Simulation summary

Q: What does PBE+D3(BJ) give for AuAlBr4 (space group Cmmm) (remark: without LO-TO splitting)?
A: The highest zone-center phonon is 319 cm-1.

Q: What does GFN1-xTB (tight binding) give for orthorhombic ordered In0.5Ga0.5N (space group Pmc21, No. 26) (remark: without LO-TO splitting)?
A: The highest zone-center phonon is 459 cm-1.

Task: estimate the DFT (r2SCAN) result for trigonal Mg3SbBi (space group P3m1, No. 156) (ε_biax = +1.6% in the (0001) plane) (remark: without LO-TO splitting).
Answer: highest zone-center phonon 241 cm-1

Q: What does DFT (LDA) give for GaN (gallium mononitride) (constrained to the AlN lattice) (remark: without LO-TO splitting)?
A: The highest zone-center phonon is 774 cm-1.
In the lab, unstrained GaN (P63mc) shows a highest zone-centre phonon of 692 cm⁻¹ (300 K, inelastic x-ray scattering).

Q: What does DFT-PBEsol give for cubic CsCdI3 (caesium cadmium triiodide) (space group Pm-3m, No. 221) (remark: without LO-TO splitting)?
A: The highest zone-center phonon is 114 cm-1.

Task: estimate the SevenNet-l3i5 (machine-learned potential) result for orthorhombic Pb2ZrSnO6 (space group Pmm2, No. 25) (remark: without LO-TO splitting).
Answer: highest zone-center phonon 674 cm-1

Q: What does SevenNet-l3i5 (machine-learned potential) give for tetragonal RbO3 (rubidium ozonide) (space group I4/mcm, No. 140) (remark: without LO-TO splitting)?
A: The highest zone-center phonon is 1000 cm-1.

Q: What does PET-MAD-S 1.6+D3(BJ) (machine-learned potential) give for β-gallium monoselenide (space group P63/mmc, No. 194) (ε_biax = -1.5% in the (0001) plane) (remark: without LO-TO splitting)?
A: The highest zone-center phonon is 311 cm-1.
In the lab, unstrained GaSe (hexagonal layered (beta), P63/mmc) shows a highest zone-centre phonon of 306.4 cm⁻¹ (single crystal, Raman scattering).

Task: estimate the DFT-PBE result for tetragonal Y2PdInPb4 (space group P4/mmm, No. 123) (remark: without LO-TO splitting).
Answer: highest zone-center phonon 153 cm-1

Q: What does DFT (LDA) give for orthorhombic GeSi2 (space group Imma, No. 74) (at a pressure of 4.5 GPa) (remark: without LO-TO splitting)?
A: The highest zone-center phonon is 532 cm-1.

Q: What does PET-OMat-S (machine-learned potential) give for hexagonal LiCe2ZnIn2 (space group P-6m2, No. 187) (remark: without LO-TO splitting)?
A: The highest zone-center phonon is 326 cm-1.

Q: What does DFT (r2SCAN) give for trigonal ScCu2GaO4 (space group P-3m1, No. 164) (+3% (0001) biaxial strain, out-of-plane dimension fixed) (remark: without LO-TO splitting)?
A: The highest zone-center phonon is 714 cm-1.

Q: What does PET-OMAD-S+D3(BJ) (machine-learned potential) give for orthorhombic Hg2ZnTe3 (space group Imm2, No. 44) (+1.5% (010) biaxial strain, out-of-plane dimension fixed) (remark: without LO-TO splitting)?
A: The highest zone-center phonon is 180 cm-1.

Task: estimate the PBE+D3(BJ) result for trigonal ordered Mg0.25Hg0.75S0.5Te0.5 (space group P3m1, No. 156) (remark: without LO-TO splitting).
Answer: highest zone-center phonon 345 cm-1

Task: estimate the PET-MAD-S 1.6 (machine-learned potential) result for tetragonal ordered Zr0.5Ti0.5N (space group P4/mmm, No. 123) (+3% uniaxial deformation along [001]) (remark: without LO-TO splitting).
Answer: highest zone-center phonon 546 cm-1

Q: What does DFT-PBE give for tetragonal ordered In0.5Al0.5Sb (space group P-4m2, No. 115) (at a pressure of 2 GPa) (remark: without LO-TO splitting)?
A: The highest zone-center phonon is 316 cm-1.

Task: estimate the DFT-PBE result for tetragonal PtCuGa2 (space group P4/mmm, No. 123) (remark: without LO-TO splitting).
Answer: highest zone-center phonon 234 cm-1

Task: estimate the DFT (r2SCAN) result for trigonal Pb3S2Te (space group P-3m1, No. 164) (remark: without LO-TO splitting).
Answer: highest zone-center phonon 222 cm-1

Q: What does MACE-MPA-0 (machine-learned potential) give for monoclinic Pb3Hg2Te5 (space group C2/m, No. 12) (remark: without LO-TO splitting)?
A: The highest zone-center phonon is 97 cm-1.

Task: estimate the DFT-PBEsol result for InN (indium mononitride) (+3% (0001) biaxial strain, out-of-plane dimension fixed) (remark: without LO-TO splitting).
Answer: highest zone-center phonon 519 cm-1
Experiment gives InN (F-43m) a highest zone-centre phonon of 457 cm⁻¹ (film, Raman scattering).

Task: estimate the DFT-PBEsol result for cubic SrSnO3 (strontium tin oxide) (space group Pm-3m, No. 221) (at a pressure of 20 GPa) (remark: without LO-TO splitting).
Answer: highest zone-center phonon 845 cm-1

Q: What does DFT-PBE give for orthorhombic Na2SO4 (disodium sulfate) (space group Cmcm, No. 63) (remark: without LO-TO splitting)?
A: The highest zone-center phonon is 1145 cm-1.
As measured, Na2SO4 (thenardite, Fddd) has a highest zone-centre phonon of 1154 cm⁻¹ (Raman spectroscopy).

Task: estimate the DFT-PBE result for In2GaNAs2 (space group Imm2) (remark: without LO-TO splitting).
Answer: highest zone-center phonon 473 cm-1

Q: What does DFT (r2SCAN) give for tetragonal InTe (indium(II) telluride) (space group I4/mcm, No. 140) (ε_biax = +3% in the (001) plane) (remark: without LO-TO splitting)?
A: The highest zone-center phonon is 186 cm-1.

Q: What does PET-OMat-S (machine-learned potential) give for Pt3NiGeSi3 (space group Pm) (remark: without LO-TO splitting)?
A: The highest zone-center phonon is 381 cm-1.

Task: estimate the DFT-PBEsol result for WZ aluminium arsenide (remark: without LO-TO splitting).
Answer: highest zone-center phonon 357 cm-1
As measured, AlAs (zinc blende, F-43m) has a highest zone-centre phonon of 363 cm⁻¹ (Raman).

Task: estimate the SevenNet-0 (machine-learned potential) result for trigonal Co2NiSi6 (space group P-3m1, No. 164) (ε_biax = -2.4% in the (0001) plane) (remark: without LO-TO splitting).
Answer: highest zone-center phonon 399 cm-1

Q: What does PBE+D3(BJ) give for CdI2-type nickel(IV) oxide (ε_biax = +1% in the (0001) plane) (remark: without LO-TO splitting)?
A: The highest zone-center phonon is 618 cm-1.

Task: estimate the MACE-MPA-0+D3(BJ) (machine-learned potential) result for trigonal MgCdZnS3 (space group P3m1, No. 156) (remark: without LO-TO splitting).
Answer: highest zone-center phonon 366 cm-1

Task: estimate the DFT-PBE result for tetragonal InSe (indium(II) selenide) (space group I4/mcm, No. 140) (remark: without LO-TO splitting).
Answer: highest zone-center phonon 220 cm-1
In the lab, InSe (γ (3R), R3m) shows a highest zone-centre phonon of 225 cm⁻¹ (single crystal, A1 nonpolar mode, Raman scattering).

Task: estimate the MACE-MPA-0 (machine-learned potential) result for tetragonal GeSb2S4 (space group I-4m2, No. 119) (remark: without LO-TO splitting).
Answer: highest zone-center phonon 225 cm-1

Task: estimate the DFT (r2SCAN) result for zinc-blende mercury(II) selenide (+4.5% (001) biaxial strain, out-of-plane dimension fixed) (remark: without LO-TO splitting).
Answer: highest zone-center phonon 90 cm-1
In experiments on unstrained HgSe (F-43m), the highest zone-centre phonon is 133 cm⁻¹ (90 K, Raman scattering).